formula & space group & case & method & remark & result & experiment \\
\hline
InAlPBi & R3m, No. 160 & on the lattice of InAlPSb & DFT-PBEsol & - & mean nearest-neighbour distance 2.474 Å; average distance from the Bi site to its 4 nearest neighbors 2.700 Å & - \\
Ca2BiTaO6 & P21/c & - & MACE-MPA-0+D3(BJ) (machine-learned potential) & - & formation energy -2.70 eV atom⁻¹ & - \\
NaSbF$_{6}$ & Fm$\bar{3}$m, No. 225 & - & DFT-PBEsol & - & unit-cell parameter a 8.416 Å; theoretical density 2.883 g cm⁻³; mean nearest-neighbour distance 1.956 Å & a = 8.203 Å \\
ZrBr$_{3}$ & P6$_{3}$/mcm, No. 193 & +0.8% biaxial strain in the (11-20) plane & PBE+D3(BJ) & doubtful & near-Fermi-level density of states (DOS, window half-width ≈ 0.2 eV) 0.409 states/eV per atom & - \\
AlB2-type YB$_{2}$ & - & +0.8% biaxial strain in the (0001) plane & DFT-PBE & - & lattice strain perpendicular to the (0001) planes -0.334 % & - \\
WSe$_{2}$ & - & sheet & DFT-r2SCAN & - & ionization energy 5.31 eV & - \\
ordered W$_{0.25}$Mo$_{0.75}$ & P4/mmm, No. 123 & +1.5% biaxial strain in the (001) plane & MACE-MPA-0 (machine-learned potential) & - & E(ε) − E(0) 12.49 meV per atom; ⟨σ$_{∥}$⟩ (tension positive) 8.236 GPa & - \\
FeNi9 & P-6m2 & - & DFT-PBE & - & near-Fermi-level density of states (DOS, window half-width ≈ 0.2 eV) 1.737 states/eV per atom; spin polarization near E$_{F}$ -79.54 %; highest spin magnetic moment among all atomic sites 2.465 Bohr magnetons & Fe0.1Ni0.9 (alloy, Fm-3m): ordered moment = 2.58 μB (polycrystal, for Fe, 298 K, disordered, neutron scattering) \\
CdZnSeTe & P3m1, No. 156 & +2.4% uniaxial strain along [11-20] & Stillinger-Weber (force field) & without LO-TO splitting & highest optical phonon frequency at Γ 299 cm^-1 & - \\
Be4TeSe3 & P-43m & - & DFT-PBEsol & - & m$_{h}$* (harmonic average over directions) 0.323 m_e & - \\
SrZrO3 & Imma & -1.6% biaxial strain in the (001) plane & DFT-PBE & - & unit-cell parameter a 5.763 Å; lattice parameter b 8.092 Å; lattice parameter c 5.925 Å; theoretical density 5.453 g cm⁻³; mean nearest-neighbour distance 2.175 Å; distance from zirconium to the closest atom in its first coordination shell 2.084 Å & unstrained SrZrO3 (Pnma): density = 5.45 g/cm³ \\
W$_{2}$Mo$_{2}$S$_{3}$Se$_{5}$ & P3m1, No. 156 & - & SCAN & doubtful: it includes the strain energy of another functional's geometry & formation energy -0.70 eV atom⁻¹ & - \\
SrBaTi$_{2}$O$_{6}$ & Fm$\bar{3}$m, No. 225 & - & DFT-r2SCAN & doubtful: it includes the strain energy of another functional's geometry & formation energy -3.45 eV atom⁻¹ & - \\
ZrPtS$_{4}$ & C2/m, No. 12 & -0.8% uniaxial strain along [001] & rVV10 & - & CBM effective mass 0.39 m_e & - \\
Sr2Fe2OS2F2 & I4/mmm & - & PW91 & doubtful: it includes the strain energy of another functional's geometry & formation energy -2.04 eV atom⁻¹ & - \\
AgI & Fm-3m & - & PBE+rVV10L & - & volume per atom 28.2 Å³ per atom & AgI (P6mm): volume = 34.45 Å³/atom (diffraction) \\